Ag5GeO4 (P21/c): theory against experiment

Volume. Calculations give 14.9 Å³/atom with HSE and 14.55 Å³/atom with r²SCAN. Experiment gives 14.56 Å³/atom (diffraction).